Computed values

- rhombohedral Al1 As2 B3 N2 (R3m, #160): SCAN calculated E_gap 0.00 eV
- Ti3MoSi4 (Pmmm): PET-OMat-S (machine-learned potential) formation enthalpy -0.43 eV atom⁻¹
- Mo6GaP (Pm-3): PET-OMAD-S (machine-learned potential) Hill-averaged shear modulus G_H 127.2 GPa, Young's modulus E in the Hill approximation 325.7 GPa, c11 472.8 GPa, c12 133.7 GPa, c44 104.9 GPa, Poisson's ratio (Hill) 0.280
- orthorhombic C3 N1 Nb4 (Fmm2, #42): LAK calculated E_gap 0.00 eV
- Cr2 Ge1 I2 Pb1, free-standing 2D crystal: PBEsol largest local magnetic moment (spin contribution) 3.630 μ_B
- rhombohedral Al1 Ga1 O3 (R-3, #148): HSE06@PBE calculated smallest direct gap 5.597 eV [observed: Al1 Ga1 O3 (alloy, R-3c): band gap = 6.45 eV (film, XPS energy-loss onset)]
- tetragonal Cd2 Hg1 Se3 (I-4m2, #119): PBEsol formation enthalpy -0.44 eV atom⁻¹
- triclinic Cu1 F6 Pb1 (P-1, #2): PBEsol cell volume per atom 14.7 Å³ per atom
- monoclinic Ag1 Cu5 Sn2 (Pm, #6): SevenNet-0 (machine-learned potential) bulk modulus K 106 GPa
- tetragonal ordered InAs0.5Sb0.5 (P-4m2, #115): PET-MAD-S 1.6 (machine-learned potential) c44 29.76 GPa, Poisson's ratio (Hill) 0.305, Vickers hardness predicted by an empirical model 3.310 GPa, longitudinal acoustic velocity (polycrystalline average) 3.731 km s⁻¹, S-wave velocity of the polycrystalline material 1.977 km s⁻¹, Debye temperature from elastic wave velocities 208.2 K
- monoclinic ordered NiGe0.5Si0.5 (P2_1/m, #11), [010] axis strained uniaxially by +1%: PBE cell length a 5.274 angstrom, lattice parameter b 3.439 angstrom, cell parameter along the c axis 5.742 angstrom, ρ_calc 6.954 g cm⁻³, average nearest-neighbor distance ⟨d_NN⟩ 2.318 angstrom, shortest center-to-vertex distance in the Si coordination polyhedron 2.286 angstrom
- InAl2As3 (P3m1): PET-OMAD-S (machine-learned potential) c44 26.16 GPa, Poisson's ratio (Hill) 0.290, Vickers hardness predicted by an empirical model 4.596 GPa, longitudinal acoustic velocity (polycrystalline average) 4.817 km s⁻¹, S-wave velocity of the polycrystalline material 2.621 km s⁻¹, Debye temperature from elastic wave velocities 299.4 K